First-principles data

## LiSc<sub>6</sub>B<sub>8</sub>N<sub>3</sub> in P-3m1, no. 164
r2SCAN results
atomic volume: 10.3 Å³ per atom

## MgNi9Ge2AsO16 in R-3m
r2SCAN+U results
atomic volume: 10.0 Å³ per atom

## tantalum trifluoride in Immm, no. 71
rev-vdW-DF2 results
atomic volume: 12.9 Å³ per atom

## NbVO<sub>4</sub> in P2<sub>1</sub>2<sub>1</sub>2, no. 18
r2SCANh results
atomic volume: 10.9 Å³ per atom

## Rb3Te in Pnma
r2SCAN results
atomic volume: 56.3 Å³ per atom

## Hf<sub>3</sub>Be<sub>4</sub>C<sub>5</sub> in R-3m, no. 166
r2SCAN results
atomic volume: 9.9 Å³ per atom

## Hf<sub>8</sub>ReOs<sub>7</sub> in Pm-3m, no. 221
r2SCAN results
atomic volume: 17.1 Å³ per atom

## Pb<sub>4</sub>Ti<sub>3</sub>VO<sub>12</sub> in I4mm, no. 107
r2SCAN results
atomic volume: 13.3 Å³ per atom

## LaBi<sub>2</sub> in Cmce, no. 64
r2SCAN+rVV10 results
atomic volume: 33.0 Å³ per atom

## LiRu7Rh4 in P3m1
r2SCAN results
atomic volume: 13.6 Å³ per atom

## Co3AlSi5 in Imm2
r2SCAN results
atomic volume: 12.9 Å³ per atom

## chromium disilicide in I4/mmm, no. 139
r2SCAN results
atomic volume: 11.6 Å³ per atom
experiment: CrSi2 (P6422): volume 12.02 Å³/atom (diffraction)

## HfTi<sub>2</sub>Nb<sub>4</sub>Mo in R3m, no. 160
r2SCAN results
atomic volume: 17.8 Å³ per atom

## gallium antimonate in P-42<sub>1</sub>m, no. 113
r2SCAN+rVV10 results
atomic volume: 10.7 Å³ per atom

## BaSn<sub>2</sub>(OH)<sub>6</sub> in R-3, no. 148
r2SCAN results
atomic volume: 14.0 Å³ per atom

## hexagonal Ge<sub>5</sub>Sb<sub>2</sub>Te<sub>8</sub>
r2SCAN+rVV10 results
atomic volume: 28.4 Å³ per atom

## MnBe2As2 in P-3m1
r2SCAN results
atomic volume: 15.6 Å³ per atom

## lanthanum oxide in Cmc2<sub>1</sub>, no. 36
HSE06 results
atomic volume: 17.1 Å³ per atom
experiment: La2O3 (Ia-3): volume 18.62 Å³/atom (diffraction)

## ordered Sn<sub>0.75</sub>Ge<sub>0.25</sub>S in R3, no. 146
r2SCANh results
atomic volume: 24.9 Å³ per atom

## Na<sub>5</sub>Sr<sub>2</sub>N in R-3m, no. 166
r2SCAN results
atomic volume: 35.2 Å³ per atom

## ordered NiGe<sub>0.5</sub>Si<sub>0.5</sub> in P2<sub>1</sub>/m, no. 11
r2SCAN results
atomic volume: 12.6 Å³ per atom

## MgNb<sub>6</sub>O<sub>16</sub> in P1, no. 1
r2SCAN results
atomic volume: 12.0 Å³ per atom

## SrGaO<sub>3</sub> in Pm-3m, no. 221
r2SCAN results
atomic volume: 11.9 Å³ per atom

## CsNbO2F2 in I4/mcm
r2SCAN results
atomic volume: 17.6 Å³ per atom

## K<sub>3</sub>Bi<sub>2</sub>InS<sub>6</sub> in P-3m1, no. 164
r2SCAN+rVV10 results
atomic volume: 25.7 Å³ per atom

## NiHg in Pm-3m, no. 221
r2SCAN results
atomic volume: 15.1 Å³ per atom
experiment: NiHg (P4/mmm): volume 13.98 Å³/atom (diffraction)

## Hg<sub>3</sub>HfTe<sub>2</sub>Br<sub>6</sub> in P-3m1, no. 164
r2SCAN+rVV10 results
atomic volume: 33.3 Å³ per atom

## ZnP<sub>8</sub>Te in P2<sub>1</sub>/m, no. 11
r2SCAN+rVV10 results
atomic volume: 22.1 Å³ per atom

## thallium indium disulfide-II
r2SCAN+rVV10 results
atomic volume: 23.8 Å³ per atom
experiment: volume 23.39 Å³/atom (diffraction)

## Cu<sub>2</sub>HfTe<sub>3</sub> in Cc, no. 9
HSE06 results
atomic volume: 29.2 Å³ per atom
experiment: Cu2HfTe3 (C2/m): volume 24.42 Å³/atom (diffraction)

## Pb<sub>6</sub>Lu<sub>2</sub>O<sub>9</sub> in Cccm, no. 66
r2SCAN results
atomic volume: 18.8 Å³ per atom

## ordered KNaSnSbI<sub>0.5</sub>Br<sub>0.5</sub> in R3m, no. 160
HSE06+D3 results
atomic volume: 31.9 Å³ per atom